{"compound": "Ga3SiCN3", "space_group": "Pm", "method": "HSE06", "V/N [Å3/atom]": 11.0}
{"compound": "HoBr2F", "space_group": "P6_3/mmc, no. 194", "method": "HSE06+D3", "V/N [Å3/atom]": 22.6}
{"compound": "Ba2CoWO6", "space_group": "Fm-3m, no. 225", "method": "r2SCAN", "V/N [Å3/atom]": 13.3, "experimental value": "volume 13.30 Å³/atom (diffraction)"}
{"compound": "Ga2BiAs", "space_group": "P-4m2, no. 115", "method": "r2SCAN+rVV10", "V/N [Å3/atom]": 26.8}